At the DFT (LDA) level, Zn4SSeTe2 (P3m1) shows a mh* (harmonic average over directions) of 0.224 m0.
According to DFT-PBEsol, SrAuZn2Ga (I4mm) (remark: without LO-TO splitting) has a highest Γ-point phonon frequency of 188 cm⁻¹.
At the DFT-PBEsol level, TaNb5C3 (R3) shows an average DOS within approximately ±0.2 eV of the Fermi level of 0.401 states/eV per atom, a polycrystalline shear modulus in the Voigt-Reuss-Hill approximation of 93.14 GPa, a modulus of elasticity (Hill average) of 247.5 GPa, a second-order elastic constant C11 of 439.5 GPa, a second-order elastic constant C12 of 155.3 GPa and a second-order elastic constant C13 of 132.2 GPa.
According to hybrid DFT (HSE06), HfSnO4 (Cmmm) (-2.25% biaxial strain in the (100) plane, other dimensions held) has a calculated bandgap energy of 4.45 eV.
At the BEEF-vdW level, CaAuLi (Imm2) (under an applied pressure of 4.5 GPa) shows an average DOS within approximately ±0.2 eV of the Fermi level of 0.467 states/eV per atom.
At the SOGGA level, Sc4AgAl3 (Pmmm) shows an average DOS within approximately ±0.2 eV of the Fermi level of 0.690 states/eV per atom.
At the r2SCAN+D4 level, K2NaH2F (Cmcm) shows a mh* (harmonic average over directions) of 2.808 m0, a highest Gamma-point phonon wavenumber of the calculated cell of 859.0 cm⁻¹ and a mixing energy relative to K3H2F and Na3H2F in the I4/mmm structure of 30.69 meV/atom.
According to DFT (r2SCAN), CoWF6 (R-3) has an E_f of -2.46 eV per atom.
According to rigid-ion Morse (force field), Si3GeO8 (Pmmm) has a volume per atom of 8.6 Å³/atom.
At the DFT-PBEsol level, CuNiSn4 (P4/mmm) shows a lowest q = 0 optical phonon frequency ν_opt (minus sign if imaginary) of 61.33 cm⁻¹, a phonon resistivity ρph perpendicular to c at T = 300 K of 11.24 uOhm cm, a phonon-limited resistivity along the c axis at 300 K of 9.605 uOhm cm, a λ of 0.361 and an electron MFP at 300 K of 11.29 nm.
At the PET-OMat-S (machine-learned potential) level, SnGeSi4 (I-4m2) shows a polycrystalline shear modulus in the Voigt-Reuss-Hill approximation of 45.57 GPa, a modulus of elasticity (Hill average) of 112.3 GPa, a second-order elastic constant C11 of 137.3 GPa, a second-order elastic constant C12 of 25.86 GPa, a second-order elastic constant C13 of 47.60 GPa and a second-order elastic constant C33 of 112.6 GPa.
According to DFT (r2SCAN), Mg4AlGa3As4O4 (P1) has an average electron effective mass of 0.21 m0.
According to DFT-PBEsol, Zn2SnGe2O8 (C2/m) has a volume per atom of 11.0 Å³/atom.
According to RS-DDH, MgTl2SeSTe2 (P1) has a calculated bandgap energy of 0.96 eV.
At the HSE12s level, L12 MnPt3 (Pm-3m) shows an average DOS within approximately ±0.2 eV of the Fermi level of 0.447 states/eV per atom, a spin polarization near EF of 7.60 % and a maximum atom-resolved spin moment of 4.468 μ_B. As measured, it has an ordered moment of 3.6 μB (for Mn, 77 K, neutron diffraction with magnetization).
At the optB88-vdW level, 1T-PtS2 (biaxially strained by +3% in the (10-10) plane, cell otherwise fixed) (remark: without LO-TO splitting) shows a highest Γ-point phonon frequency of 319 cm⁻¹. Measurements on PtS2 (P-3m1) find a highest zone-centre phonon of 343 cm⁻¹ (film, Raman).
According to HSEsol, TiRh2Li (P4/mmm) has a lowest q = 0 optical phonon frequency ν_opt (minus sign if imaginary) of 136.6 cm⁻¹.
According to DFT-PBEsol, Fr2Ga2P2O (C2/m) has a lowest q = 0 optical phonon frequency ν_opt (minus sign if imaginary) of 39.54 cm⁻¹.
At the HSE06+D3(BJ) level, Te4O4Se3S (Cm) shows a volume per atom of 18.7 Å³/atom.
According to MS0, Nb3IrPd2 (P4/mmm) has an average DOS within approximately ±0.2 eV of the Fermi level of 0.702 states/eV per atom.
At the r2SCAN+D3(BJ) level, In5GaSe3S3 (P3m1) shows a volume per atom of 27.1 Å³/atom.
According to DFT (r2SCAN), Ca2Tl3Al (Cm) has a ρ of 7.353 g/cc, an average distance from each atom to its closest neighbor of 2.980 Å, a lattice constant a of 11.59 Å, a b-axis lattice constant of 4.829 Å, a lattice parameter c of 7.743 Å and a conventional unit cell angle β of 131.3 °.
At the DFT-PBEsol level, TaMoCuPt (Pmmm) shows an E_f of -0.20 eV per atom.
At the DFT (LDA) level, A-type Y2O3 (P-3m1) (+2.25% uniaxial strain along [1-100]) shows a volume per atom of 12.9 Å³/atom. In the lab, unstrained Y2O3 (Ia-3) shows a volume of 14.87 Å³/atom (diffraction).